{"compound": "GaTa", "space_group": "Cmmm", "method": "MACE-MPA-0 (machine-learned potential)", "formation energy [eV/atom]": -0.1}
{"compound": "Zn2SeTe", "space_group": "P3m1, #156", "system": "uniaxial strain ∥ [0001]: -3.6%, transverse dimensions constant", "method": "GLLB-SC", "hole mass (harmonic mean over directions) [m_e]": 0.305}
{"compound": "LiNaGe2", "space_group": "Imm2, #44", "method": "PBEsol", "density of states within about 0.2 eV of the Fermi level [states/eV per atom]": 0.151, "mean Fermi velocity [10⁵ m/s]": 4.322}
{"compound": "Zn2HgSSe2", "space_group": "Imm2, #44", "method": "MACE-MPA-0 (machine-learned potential)", "volume [Å³/atom]": 25}
{"compound": "GeBiSbTe4", "space_group": "R3m, #160", "system": "(0001)-plane biaxial strain: -2%", "method": "LDA", "remark": "doubtful", "density of states within about 0.2 eV of the Fermi level [states/eV per atom]": 0.272}
{"compound": "GeScSbSe4", "space_group": "I-4m2", "method": "PBEsol", "density [g/cm³]": 5.433, "mean distance to the nearest neighbour [Å]": 2.710, "lattice constant a [Å]": 5.551, "lattice constant c [Å]": 11.02, "mean distance from the Sc site to its 6 nearest neighbours [Å]": 2.748}
{"compound": "PbAgF6", "space_group": "P-1, #2", "method": "WC", "remark": "doubtful: it relaxed to a cell whose proportions differ from the given one's by over 8%", "density of states within about 0.2 eV of the Fermi level [states/eV per atom]": 0.630}
{"compound": "NiPtW2", "space_group": "Pmmm, #47", "system": "(001)-plane biaxial strain: +1%", "method": "PBEsol", "volume [Å³/atom]": 14}
{"compound": "GeSi5N8", "space_group": "I-4, #82", "method": "rev-vdW-DF2", "formation energy [eV/atom]": -1.0}
{"compound": "Sn3Mg2O5", "space_group": "I-4m2, #119", "system": "same cell size and shape as Mg2Zn3O5", "method": "PBEsol", "mean distance to the nearest neighbour [Å]": 1.921, "mean distance from the Sn site to its 4 nearest neighbours [Å]": 2.111}
{"compound": "Zn6P3BrCl2", "space_group": "P31m, #157", "method": "r²SCAN+D3(BJ)", "volume [Å³/atom]": 22}
{"compound": "GeSi3O8", "space_group": "Cmmm, #65", "system": "(001)-plane biaxial strain: +0.5%", "method": "LDA", "calculated band gap [eV]": 3.7}
{"compound": "Si2GeSn", "space_group": "Cm, #8", "system": "(001)-plane biaxial strain: +1%", "method": "PBEsol", "density of states within about 0.4 eV of the Fermi level [states/eV per atom]": 0.096, "energy relative to the unstrained cell [meV/atom]": 2.204, "mean in-plane stress, positive in tension [GPa]": 1.579}
{"compound": "beta-germanium(IV) nitride", "space_group": "P63/m, #176", "system": "(0001)-plane biaxial strain: -1%", "method": "PBE", "calculated band gap [eV]": 1.9}
{"compound": "bct Sn", "space_group": "I4/mmm", "system": "-1.2% biaxial strain in the (110) plane", "method": "LDA", "remark": "doubtful", "energy relative to the unstrained cell [meV/atom]": 1.664}
{"compound": "ZrSSe", "space_group": "P3m1", "experimental value": "ZrSSe (P-3m1): band gap = 1.46 eV (single crystal, n-type, approximate)", "method": "HSE06", "calculated band gap [eV]": 1.2}
{"compound": "PbZrO3 (lead zirconium oxide)", "space_group": "P4mm, #99", "system": "(001)-plane biaxial strain: -2.25%", "experimental value": "unstrained PbZrO3 (Pbam): volume = 14.27 Å³/atom (100 K, diffraction)", "method": "PBE", "volume [Å³/atom]": 15}
{"compound": "Ag2EuO2", "space_group": "I41/amd, #141", "method": "PBE+U", "largest spin moment on one atom [μB]": 6.720}
{"compound": "ZrTi3Se8", "space_group": "P-4m2", "system": "-1% biaxial strain in the (100) plane", "method": "MACE-MPA-0 (machine-learned potential)", "volume [Å³/atom]": 24}
{"compound": "Ga5AlN4As2", "space_group": "P3m1", "method": "PET-MAD-S 1.6 (machine-learned potential)", "elastic constant C44 [GPa]": 56.42, "Poisson's ratio (Hill average)": 0.293, "Vickers hardness (empirical estimate) [GPa]": 8.849, "longitudinal speed of sound in a polycrystal [km/s]": 6.014, "transverse speed of sound in a polycrystal [km/s]": 3.254, "elastic Debye temperature [K]": 443.0}
{"compound": "MoP (molybdenum monophosphide)", "space_group": "Fm-3m, #225", "method": "TPSS", "density of states within about 0.2 eV of the Fermi level [states/eV per atom]": 1.202, "mean Fermi velocity [10⁵ m/s]": 3.888}
{"compound": "ZnMg3Te4", "space_group": "P-43m, #215", "system": "(111)-plane biaxial strain: +2%, cell clamped out of plane", "method": "PBE", "electron effective mass [m_e]": 0.15}
{"compound": "Ti3HfSi4", "space_group": "P21/m, #11", "system": "uniaxial strain ∥ [100]: -2.25%, transverse dimensions constant", "method": "PBE", "calculated band gap [eV]": 0.0}
{"compound": "GaZnAg4La2", "space_group": "R-3m, #166", "method": "PBE", "volume [Å³/atom]": 23}
{"compound": "ZrSe2 (zirconium(IV) selenide)", "system": "freestanding sheet", "method": "HSE06", "electron affinity [eV]": 4.9}
{"compound": "Co4GeSi", "space_group": "P-6m2, #187", "system": "at 2.5 GPa", "method": "PET-MAD-S 1.6 (machine-learned potential)", "volume [Å³/atom]": 11}
{"compound": "Ni4Co4Si3Ge", "space_group": "Pm, #6", "system": "+2% uniaxial deformation along [010]", "method": "PBEsol", "density of states within about 0.4 eV of the Fermi level [states/eV per atom]": 0.793}
{"compound": "Au3K3Sb2", "space_group": "R-3m, #166", "method": "MACE-MPA-0 (machine-learned potential)", "formation energy [eV/atom]": -0.5}
{"compound": "Hf3As2S3", "space_group": "P-62m, #189", "system": "same cell size and shape as Hf3P2S3", "method": "PBEsol", "density of states within about 0.2 eV of the Fermi level [states/eV per atom]": 0.159}
{"compound": "hexagonal-diamond germanium", "system": "(0001)-plane biaxial strain: -1%", "method": "HSE06", "remark": "doubtful: the step to a band edge, which was taken from another method's bands, may not hold here", "calculated band gap [eV]": 0.0}
{"compound": "LiAlO2 (lithium metaaluminate)", "space_group": "R3m, #160", "method": "PBEsol", "calculated smallest direct gap [eV]": 5.489}
{"compound": "GaS (gallium monosulfide)", "space_group": "R-3m, #166", "method": "r²SCAN+D4", "shear modulus (Hill average) [GPa]": 22.23, "Young's modulus (Hill average) [GPa]": 55.50, "elastic constant C11 [GPa]": 109.2, "elastic constant C12 [GPa]": 42.41, "elastic constant C13 [GPa]": 9.19}